First-principles data

hybrid DFT (HSE06) predicts that ZnBe2Se3 (space group Cc) has a computed bandgap energy of 3.5 eV. In the lab, Co9S8 (Fm-3m) shows a volume of 14.39 Å³/atom (diffraction). DFT (r2SCAN) gives Co9S8 (space group Fm-3m) an atomic volume of 14 A^3/atom. r²SCAN+DMFT at 600 K with a fixed double counting, paramagnetic gives W3CrB3 (space group Cmcm, No. 63) a DMFT bandgap Eg in the PM phase of 0.0 eV, a mass renormalisation factor within DMFT of 1.09, a Sommerfeld parameter γ per f.u. in dynamical mean-field theory (DMFT) of 6.5 mJ/(mol K²), a largest equal-time local moment ⟨m_z²⟩^(1/2) from dynamical mean-field theory (DMFT) of 1.82 Bohr magnetons and a largest screened local moment along one axis from paramagnetic DMFT of 0.13 Bohr magnetons. Measurements on NaB3H8 (Pmn21) find a volume of 8.70 Å³/atom (173 K, diffraction). r²SCAN+rVV10 predicts that sodium octahydrotriborate (space group Pmn21, No. 31) has an atomic volume of 8 A^3/atom. DFT (r2SCAN) gives NaBaNb2O6 (space group P4/mmm, No. 123) a magnetic moment of 0.0 μ_B/atom. As measured, TiGe (orthorhombic, Pmm2) has a density of 5.86 g/cm³. DFT (r2SCAN) gives TiGe (space group Pnma) a crystal density of 6.27 g/cm^3, an E_hull (compound itself excluded from the hull) of 36 meV/atom, a cohesive energy per atom of 4.90 eV atom⁻¹ and an electronic density of states at the Fermi level N(EF) of 0.22 per eV per atom. DFT (r2SCAN) gives Sc6Ni2Ru (space group I4/mcm, No. 140) a rigidity modulus of 21 GPa and an E of 58 GPa. DFT (r2SCAN) gives Fe3Ni13 (space group P-6m2, No. 187) a B0 of 211 GPa. In experiments on GaAs (F-43m), the bulk modulus is 75.5 GPa (zincblende, 300 K). DFT (r2SCAN) gives zinc-blende GaAs (space group F-43m) a B0 of 72 GPa. r²SCAN+rVV10 gives the (1 1 -1) TlSeS surface (space group C2, No. 5) a specific surface energy of 0.3 J m-2. DFT (r2SCAN) predicts that Cu2ZrIn (space group Fm-3m) has a crystal density of 8.50 g/cm^3, an E_hull (compound itself excluded from the hull) of -27 meV/atom, a cohesive energy per atom of 4.25 eV atom⁻¹ and an electronic density of states at the Fermi level N(EF) of 0.32 per eV per atom. a test of r²SCAN+U's magnetic order (no splitting calculated) predicts that hexavanadium tridecaoxide (space group C2/m, No. 12) (remark: not an altermagnet) has an average altermagnetic spin splitting (HSE06) of 0.000 eV.